[HSE12s] Ta3NbSn2Se12 (P1, #1): calculated VBM–CBM gap = 1.02 eV
[r2SCAN] Ca2ZnO3 (Immm, #71): ΔH_f = -2.60 eV per atom
[MACE-MPA-0 (machine-learned potential)] chalcostibite CuSbS2, 4.5 GPa: atomic volume = 19.8 Å³ per atom [observed: CuSbS2 (Pnma) at ambient pressure: volume 20.70 Å³/atom (diffraction)]
[r2SCAN] CuPN2 (I-42d): atomic volume = 9.5 Å³ per atom
[PBEsol+DMFT] MoNiAg2Al6 (Amm2, #38), [100] axis strained uniaxially by -3%: calculated VBM–CBM gap = 0.00 eV
[PET-MAD-S 1.6 (machine-learned potential)] Si2Te5 (C2/m, #12): ΔH_f = 0.07 eV per atom
[PET-MAD-S 1.6 (machine-learned potential)] SrSnO3 (Imma, #74): atomic volume = 13.3 Å³ per atom [observed: SrSnO3 (Pnma): volume 13.13 Å³/atom (diffraction)]
[PET-OMat-S (machine-learned potential)] Mg2CoCuN2 (Pmmm, #47): ΔH_f = -0.27 eV per atom
[r²SCANh] C16H10HgN4O2 (P-1), at 1.5 GPa: calculated VBM–CBM gap = 2.46 eV
[v2-sregTM] Na2ScBiSe2S2 (P2/m, #10), +1.5% biaxial (001) strain at constant perpendicular cell length: calculated VBM–CBM gap = 1.80 eV
[HSE06] Sc8AlInBi2N4 (Imm2), +3% biaxial strain in the (001) plane: mean density of states in a window of roughly ±0.4 eV centred on E_F = 0.404 states/eV per atom
[PET-OMat-S (machine-learned potential)] Ca3Ag2Sn (P4/mmm): ΔH_f = -0.44 eV per atom
[optPBE-vdW] Zr4Ir2Co (R-3m): net spin moment = 0.14 Bohr magnetons per atom
[MVS] AgMnSnSe4 (Imma, #74): net spin moment = 0.55 Bohr magnetons per atom
[PET-OMat-S (machine-learned potential)] VOCl, isolated sheet, isotropic in-plane strain of +1.2%: strain-induced change in total energy = 2.698 meV/atom, mean in-plane 2D stress (positive = tensile) = 1.630 N/m
[LDA] V15Ta (Cmmm, #65): mean density of states in a window of roughly ±0.4 eV centred on E_F = 1.632 states/eV per atom
[HISS] CrGa (Fd-3m, #227): atomic volume = 16.1 Å³ per atom [observed: CrGa (R-3m): volume 13.78 Å³/atom (diffraction)]
[HSE06] V6N (P-31m, #162), same cell size and shape as Mn6N: mean density of states in a window of roughly ±0.2 eV centred on E_F = 0.725 states/eV per atom
[LDA] SrRuTeO6 (P312, #149): maximum local spin moment = 1.422 μB
[HLE16] ScNbO4 (Cmmm, #65), [100] axis strained uniaxially by +1.6%: reciprocal of the direction-averaged inverse hole effective mass = 2.869 mₑ
[r²SCAN+rVV10] Pd3Ni3GeSi5 (P4mm, #99): mean density of states in a window of roughly ±0.4 eV centred on E_F = 0.276 states/eV per atom
[HSE06] NpSn3 (P4/mmm, #123): atomic volume = 25.9 Å³ per atom [observed: NpSn3 (Pm-3m): volume 24.77 Å³/atom (diffraction)]
[r²SCAN+D3(BJ)] C4H5BrClN3 (P-1, #2) (remark: doubtful): reciprocal of the direction-averaged inverse hole effective mass = 1.629 mₑ
[vdW-DF3-opt1] Ta2Si (I4/mcm, #140): atomic volume = 16.0 Å³ per atom